Task: estimate the DFT (PBE) result for Cs4HfZrBr12 (R-3m) (remark: doubtful).
Answer: hole mass (harmonic mean over directions) 1.252 m_e

Q: What does optB88-vdW give for a (11-20)-oriented BaHfN2 surface (R3m) (9.1 Å thick film)?
A: The computed smallest direct gap is 0.422 eV.
In experiments on bulk BaHfN2 (P4/nmm), the smallest direct gap is 2.18 eV (298 K, diffuse reflectance).

Q: What does DFT (PBEsol) give for the (100) surface of MgGeO3 (C2/m) (12.4 Å film)?
A: The mean distance to the nearest neighbour is 1.824 Å, the distance between the film's outermost nuclei is 12.25 Å and the shortest distance between two atoms is 1.736 Å.

Task: estimate the DFT (PBEsol) result for BGaAlP3 (Imm2).
Answer: energy of formation -0.27 eV/atom

Task: estimate the DFT (PBE) result for a neutral N interstitial in Al (Fm-3m) (27-atom cell).
Answer: largest shift of a host atom 0.125 Å

Task: estimate the DFT-LDA result for a (001)-oriented eta-AuSn4 surface (Ccce) (10.0 Å thick film) (remark: doubtful: it includes the strain energy of another functional's geometry).
Answer: surface energy 0.66 J/m2

Task: estimate the MACE-MPA-0 (machine-learned potential) result for ScAl3O6 (R3).
Answer: shear modulus (Hill average) 112.4 GPa, Young's modulus (Hill average) 285.0 GPa, elastic constant C11 392.9 GPa, elastic constant C12 158.7 GPa, elastic constant C13 107.2 GPa and elastic constant C33 325.2 GPa

Q: What does DFT (PBE) give for a (010)-oriented La2CoRuO6 surface (P21/c) (8.6 Å thick film)?
A: The work function is 4.11 eV.

Task: estimate the DFT (r2SCAN) result for ordered YSc0.5Al0.5N2 (I4/mmm).
Answer: volume 12.6 Å³/atom

Q: What does PBE+D3(BJ) give for a neutral Ga monovacancy (next to 1 Ga and 3 Te) in ordered GaTe0.5Se0.5 (P-3m1) (32-atom simulation cell)?
A: The mean outward shift of the defect site's first shell of neighbours is -0.290 Å and the largest shift of a host atom is 1.391 Å.

Task: estimate the DFT (r2SCAN) result for a (010)-oriented Si3CSn2 surface (Imm2) (11.8 Å thick film) (remark: doubtful: it includes the strain energy of another functional's geometry).
Answer: surface energy 1.21 J/m2

Task: estimate the vdW-DF-cx result for the (001) surface of CrGeTe2 (Pnnm) (8.2 Å film).
Answer: net moment 1.00 μB/atom

Q: What does DFT (PBEsol) give for ordered Hg0.5Zn0.5S (Cm) (at a (10-10) biaxial strain of +0.5%, indices referred to the ordered structure's axes)?
A: The computed widest gap near the Fermi level is 0.345 eV and the computed gap between filled and empty levels is 0.345 eV.

Task: estimate the DFT (PBEsol) result for the (11-20) surface of Tl2ClBr (R-3m) (6.8 Å film).
Answer: electron affinity 3.50 eV

Q: What does AM05 give for Zr2TiMoSi8 (P2)?
A: The density of states within about 0.4 eV of the Fermi level is 0.313 states/eV per atom.

Q: What does DFT (PBEsol) give for a neutral Ti monovacancy in C49-TiSi2 (30-atom simulation cell)?
A: The density of states within about 0.4 eV of the Fermi level is 0.285 states/eV per atom.

Task: estimate the DFT (PBE) result for a (10-10)-oriented InGaS3 surface (R32) (5.6 Å thick film).
Answer: ionization energy 6.37 eV

Task: estimate the DFT (r2SCAN) result for ScNbSi (Fmmm).
Answer: energy of formation -0.66 eV/atom

Task: estimate the PBE0@PBE result for a (11-20)-oriented LaLuO3 surface (P3m1) (3.8 Å thick film).
Answer: electron affinity 1.03 eV

Task: estimate the DFT (PBEsol) result for the (100) surface of Sr2HfZrO6 (I4/m) (5.7 Å film).
Answer: surface energy 1.13 J/m2

Task: estimate the DFT (PBEsol) result for a N-on-C substitution (site 2 of 3) in TaTi4C5 (R-3m) (with 6.67% nitrogen).
Answer: lattice constant a 3.063 Å, lattice constant c 37.32 Å, mean distance from the doped site to its 6 nearest neighbours 2.189 Å and change in volume per atom -0.314 %

Q: What does DFT (PBEsol) give for P substituting for C in rock-salt VC (Fm-3m) (1 in 16)?
A: The substitution energy is 1.25 eV.

Task: estimate the DFT (r2SCAN) result for a (001)-oriented lacunar spinel V4GaS8 surface (F-43m) (9.6 Å thick film).
Answer: density of states within about 0.2 eV of the Fermi level 0.140 states/eV per atom, spin polarisation near the Fermi level -80.55 % and largest spin moment on one atom 1.456 μB

Q: What does DFT (r2SCAN) give for a (11-20)-oriented CaCuP surface (P63/mmc) (4.0 Å thick film)?
A: The electron affinity is 2.69 eV.